Computed values

NaCdGeAs2 (P-1) | r²SCAN | atomic volume 25 A^3/atom
Magnéli phase V7O13 | r2SCAN+U | modulus of rigidity 94 GPa | modulus of elasticity in tension 245 GPa
hcp Y (P63/mmc), (0001) surface | r²SCAN (remark: on (0001)) | r²SCAN barrier height E_b for dissociative chemisorption of gaseous CH4 0.712 eV | TS energy for CH4 bond scission calculated with the r2SCAN meta-GGA 0.71 eV | r2SCAN dissociative adsorption energy of CH4 (adjacent fragments) -1.29 eV
SrLa2O4 (Fd-3m) | G0W0 from r2SCAN (with r2SCAN's spin-orbit coupling added) | minimum vertical band gap from one-shot GW with spin-orbit coupling 5.56 eV | calculated direct QP gap minus fundamental QP gap (G_0W_0, SOC included) 0.00 eV
BaCaSn(100) surface (Pnma) | r²SCAN | surface formation energy 0.6 J/m^2
BaSi7P10 (P1) | r²SCAN | ρ_calc 2.88 g/cm³ | energy relative to the most stable decomposition products -41 meV atom⁻¹ | atomization energy per atom 4.19 eV per atom
Zn3BeS4 (I-42m) | r²SCAN | hydrogenic donor ionization energy E_D 52.3 meV | a_B* of a hydrogen-like donor 16.6 Å | static permittivity ε_s in the screened Coulomb potential of a point charge 8.3
KLaCr2O8 (P21/c) | r2SCAN+U | atomic volume 15 A^3/atom; vs experiment: volume 15.01 Å³/atom (diffraction)
Th2Ag (I4/mcm), (112) surface | r2SCAN+rVV10 | work function φ 3.5 eV
Al5Se8(100) surface (F-43m) | r2SCAN+rVV10 | surface formation energy 0.2 J/m^2
Ba2Pd10H (Cmm2) | r²SCAN | modulus of rigidity 40 GPa | modulus of elasticity in tension 106 GPa
NaBiO2 (C2/c), neutral vacancy on the O sublattice, O-rich chemical potentials | r²SCAN | energy of formation 3.5 eV
Nb4CoGe (P4/mcc) | RPBE (remark: −2.32 eV and −2.05 eV on other faces) | N adsorption energy (RPBE) -2.48 eV
In4GeSe4(111) surface (Pa-3) | learned potential, on a structure that it relaxed and DFT didn't | MLIP adsorption energy of O (MLIP-relaxed structure, no DFT relaxation) 1.79 eV | MLIP adsorption energy of S (MLIP-relaxed structure, no DFT relaxation) 0.48 eV | adsorption energy of O relative to that of S from a machine-learned potential, on a structure relaxed with that potential rather than DFT 1.311 eV
Bi8PdSi7O28 (P1) | r²SCAN (remark: the magnetic order is undecided) | total magnetic moment per atom 0.0 μB/atom
Mg2ZnP2 (P3m1) | evGW0 from r2SCAN | lowest direct quasiparticle bandgap at the evGW₀ level 2.49 eV
cubic aluminum nitride (F-43m) | HSE06 | calculated bandgap energy 4.6 eV; vs experiment: band gap 5.4 eV (zincblende, 0 K)
Ta6Nb (R-3) | r2SCAN+rVV10 | bulk elastic modulus 202 GPa
LaThN2 (R-3m) | r²SCAN | bulk elastic modulus 155 GPa
V5Al2C3 (R-3m), compare: mixture | PBEsol | PBEsol equilibrium volume 11.10 A^3/atom | PBEsol formation energy -0.585 eV per atom
Ti4SnO10 (Cmmm) | r²SCAN | calculated bandgap energy 2.3 eV
MoSi2-type FeAl2 (I4/mmm), (001) surface | r²SCAN | surface formation energy 1.6 J/m^2
olivine-type calcium thiosilicate | r²SCAN | electron DOS mass 2.14 mₑ | hole density-of-states effective mass 3.17 mₑ | smallest splitting between the lowest and next conduction bands near the conduction band minimum 0.00 eV | electron effective mass in the lightest direction 0.71 mₑ | effective electron mass m_n* in the direction of largest mass 11.24 mₑ | splitting between the spin-up and spin-down conduction band minima 0.00 eV
Y4SbS2(130) surface (Cmcm) | r2SCAN+rVV10 | surface formation energy 1.0 J/m^2
Bi3Sb(20-25) surface (R-3m) | r2SCAN+rVV10 (remark: perhaps lowered by a distortion) | surface formation energy 0.4 J/m^2
Rh2CuSn2 (Pmma) | r2SCAN+rVV10 | total magnetic moment per atom 0.0 μB/atom
Ti3Cd (Pm-3m), NSP calculation | r2SCAN+rVV10 | atomic volume 17 A^3/atom
Bi4Sb2S9(110) surface (C2/c) | r2SCAN+rVV10 (remark: perhaps lowered by a distortion) | surface formation energy 0.3 J/m^2
HfZrN2 (P4/mmm) | r²SCAN | modulus of rigidity 162 GPa | modulus of elasticity in tension 406 GPa
D019 WIr3(10-13) surface (P63/mmc) | r2SCAN+rVV10 | surface formation energy 3.6 J/m^2
CoTi2Se4 (C2/m) | r²SCAN | heat of formation -1.1 eV per atom
Y2Ru2O7 (yttrium ruthenate) (Fd-3m), neutral vacancy on the O sublattice, O-rich chemical potentials | r²SCAN | energy of formation 4.1 eV